Simulation summary

B20 RuGe, uniaxially strained by -1% along [111] / BEEF-vdW / average volume per atom: 14.6 Å^3/atom
Cu2CdSiS4 (Pmn21), +0.75% uniaxial strain along [010] / r2SCAN / average volume per atom: 19.2 Å^3/atom [expt.: unstrained Cu2CdSiS4 (Pmn21): volume 19.24 Å³/atom (diffraction)]
orthorhombic Sc<sub>4</sub>CuAgGa<sub>6</sub> (Fmm2) / BEEF-vdW / average volume per atom: 18.0 Å^3/atom
rhombohedral ordered In<sub>0.4</sub>Ga<sub>0.6</sub>P<sub>0.8</sub>Sb<sub>0.2</sub> (R3m) / r2SCAN+SOC / average volume per atom: 24.1 Å^3/atom
CsTl2I3 (P-3m1) / PBEsol0 / average volume per atom: 45.9 Å^3/atom
tetragonal zinc indium telluride (P-42m) / PBEsol / average volume per atom: 32.9 Å^3/atom
rhombohedral ordered In<sub>0.25</sub>Ga<sub>0.75</sub>Te<sub>0.5</sub>Se<sub>0.5</sub> (R3m) / r2SCAN+D3(BJ) / average volume per atom: 28.5 Å^3/atom
hexagonal lanthanum indate (P6<sub>3</sub>/mmc), pressurized to 8 GPa / HSE06 / average volume per atom: 14.9 Å^3/atom [expt.: LaInO3 (Pnma) at ambient pressure: volume 13.97 Å³/atom (295 K, diffraction)]
rhombohedral cesium hexafluoroosmate(V) (R-3m) / HSE06 / average volume per atom: 19.8 Å^3/atom
Y3LuCo4 (Cm), at 2.5 GPa / PBEsol / average volume per atom: 18.3 Å^3/atom
rhombohedral Rb<sub>3</sub>YCl<sub>6</sub> (R-3) / r2SCAN+D3(BJ)-ATM / average volume per atom: 34.7 Å^3/atom
tetragonal NbRh<sub>2</sub>Al<sub>3</sub> (P4/mmm), biaxially strained by -1% in the (001) plane / r2SCAN+rVV10 / average volume per atom: 14.2 Å^3/atom
tetragonal TaW<sub>2</sub>Mo<sub>5</sub> (I4/mmm) / HSE06 / average volume per atom: 15.8 Å^3/atom
tetragonal CuAuZnGeTe<sub>4</sub> (I-4) / PBEsol / average volume per atom: 27.9 Å^3/atom
trigonal PbCdSnS<sub>3</sub> (P3m1), biaxially strained by -1.5% in the (0001) plane / SevenNet-0 (machine-learned potential) / average volume per atom: 24.1 Å^3/atom
trigonal ordered Mg<sub>0.5</sub>Hg<sub>0.5</sub>S (P3m1) / LDA+SOC / average volume per atom: 23.1 Å^3/atom
orthorhombic ordered Ga<sub>0.25</sub>Al<sub>0.75</sub>Sb<sub>0.5</sub>As<sub>0.5</sub> (Pmm2) / HSE06 / average volume per atom: 26.0 Å^3/atom
KZn2AlS4 (I-42m) / r2SCAN+D3(BJ)+SOC / average volume per atom: 21.5 Å^3/atom
HfSi2GeSe8 (Cmm2) / MACE-MPA-0 (machine-learned potential) / average volume per atom: 23.6 Å^3/atom
hexagonal Mo<sub>2</sub>Zn<sub>2</sub>C (P6<sub>3</sub>/mmc) / PBEsol / average volume per atom: 14.2 Å^3/atom
tetragonal Sc<sub>2</sub>Se (I4/mmm) / HSE06 / average volume per atom: 19.3 Å^3/atom
trigonal SrMgCu<sub>2</sub>Zn<sub>2</sub> (P-3m1) / r2SCAN+SOC / average volume per atom: 19.4 Å^3/atom
tetragonal Ti<sub>2</sub>SiC (P4/mmm), uniaxially strained by +1% along [100] / LDA / average volume per atom: 12.6 Å^3/atom
orthorhombic SrCaMgPAs (Cmc2<sub>1</sub>), pressurized to 1.5 GPa / r2SCAN / average volume per atom: 25.2 Å^3/atom